## PbSi4Ge5 in I-4m2, As substituting for Ge (site 1 of 3), 1 in 25
PBE results
substitutional energy: 0.48 eV

## MnVN2 in R-3m, (11-20) surface, 4.3 Å film
PBE results
magnetization M: 0.85 Bohr magnetons per atom

## GaAlNP in R3m
rSCAN results
theoretical gap between the highest occupied and lowest unoccupied levels: 0.000 eV

## K4AgAuAs2 in C2/m
PBEsol results
mean As–neighbor distance (2 nearest neighbors): 2.509 angstrom

## (11-20)-oriented MgZnO2 surface in R-3m, film 9.0 angstroms in thickness
PBEsol results
conduction band minimum below the vacuum level: 3.69 eV

## MnCo6Pt in P4/mmm
PET-OMat-S (machine-learned potential) results
ΔEf: 0.02 eV atom⁻¹

## YAl2InN4 in Cmmm
revTPSS results
V/N: 11.5 A^3/atom

## TiGeSi in F222, Sn substituting for Si, 1 in 12
PBEsol results
substitutional energy: 0.94 eV

## ScSbSe2Te in R3m, two-dimensional crystal, 1 layer thick
r2SCAN results
remark: doubtful
ionization energy: 6.28 eV

## HfTiO4 in Pc, neutral H interstitial, 24-atom cell
r2SCAN results
total spin magnetic moment of the cell: 1 μ_B
largest atomic spin magnetic moment: 0.489 μ_B

## Zn3CdTe2Se2 in Fmm2
r2SCAN results
V/N: 27.1 A^3/atom

## (010)-oriented marcasite-type copper diselenide surface, film 18.7 angstroms in thickness
PBEsol results
electron work function: 5.12 eV

## (100)-oriented V2RuCoGe2 surface in Pmn21, film 9.4 angstroms in thickness
LDA results
electron work function: 4.72 eV

## BiSbSTe2 in R3m, substitutional Se impurity at the S site, 1 of 7 replaced
PBE+D3(BJ) results
substitutional energy: 0.17 eV

## In2GaAl3P6 in P31m
PBE results
theoretical energy band gap: 1.54 eV

## (110)-oriented half-Heusler ZrCoBi surface, film 11.0 angstroms in thickness
PBEsol results
conduction band minimum below the vacuum level: 3.92 eV

## (0001)-oriented hexagonal close-packed lutetium surface, film 13.4 angstroms in thickness
PBEsol results
surface energy γ: 1.30 J m⁻²

## Pt5Pd3 in P2/m, In substituting for Pd (next to 6 Pd and 6 Pt), 16.7% In
TPSS results
remark: doubtful
density of states within about 0.4 eV of the Fermi energy: 1.201 states/eV per atom

## scheelite-type zirconium germanate
HSE06@PBE results
theoretical widest band gap in the vicinity of the Fermi level: 5.998 eV
theoretical gap between the highest occupied and lowest unoccupied levels: 5.998 eV

## MoSSe in P-6m2, neutral Se vacancy, 24-atom simulation cell, with respect to the elemental phases
SevenNet-0+D3(BJ) (machine-learned potential) results
energy of formation: 2.62 eV

## (100)-oriented beta-gallium oxide surface, film 18.2 angstroms in thickness
r2SCAN results
conduction band minimum below the vacuum level: 4.79 eV
measured: electron affinity 4 eV (single crystal, (100) face, photoemission spectroscopy)

## magnesium antimonate (MgSb2O6) in C2/m
PBEsol results
density ρ: 5.426 g/cm^3
average nearest-neighbor distance: 1.937 angstrom
unit cell dimension a: 9.942 angstrom
b: 3.827 angstrom
cell length c: 6.651 angstrom
lattice angle β of the conventional cell: 118.4 degrees
measured: MgSb2O6 (byströmite, P42/mnm): density 5.99 g/cm³ (calculated from X-ray cell)

## Na2HgSn in F-43m
PBEsol results
unit cell dimension a: 7.199 angstrom
density ρ: 6.503 g/cm^3
average nearest-neighbor distance: 3.117 angstrom
shortest interatomic distance: 3.117 angstrom

## (100)-oriented Te8Se surface in C2, film 7.4 angstroms in thickness
PBEsol results
ionization energy: 4.85 eV

## graphite (carbon) in P63/mmc, neutral C vacancy (site 1 of 2), 48-atom simulation cell
rev-vdW-DF2 results
theoretical gap between the highest occupied and lowest unoccupied levels: 0.000 eV

## Sn3Se4S2 in P-1, two-dimensional crystal, 2-layer
r2SCAN+D3(BJ) results
ionization energy: 6.50 eV

## WMoGe2Si2 in C2/m, (100) surface, 12.1 Å film
PET-MAD-S 1.6 (machine-learned potential) results
surface energy γ: 1.64 J m⁻²

## purple plague (AuAl2), (111) facet, film 6.9 angstroms in thickness
LDA results
density of states within about 0.2 eV of the Fermi energy: 0.585 states/eV per atom

## Mn2GaAl in Pmmm, (110) surface, 8.7 Å film
PBE results
magnetization M: 1.33 Bohr magnetons per atom

## (11-20)-oriented SnSiGe2 surface in R3m, 8.4 Å film with H-terminated surfaces
PBE results
theoretical energy band gap: 0.95 eV

## W3S5Se in Cm, sheet, 1 layer
GLLB-SC results
theoretical direct band gap: 2.410 eV

## Hf3ZrSe8 in P2/m, two-dimensional crystal, 1 layer thick
HSE06@PBE results
ionization energy: 5.90 eV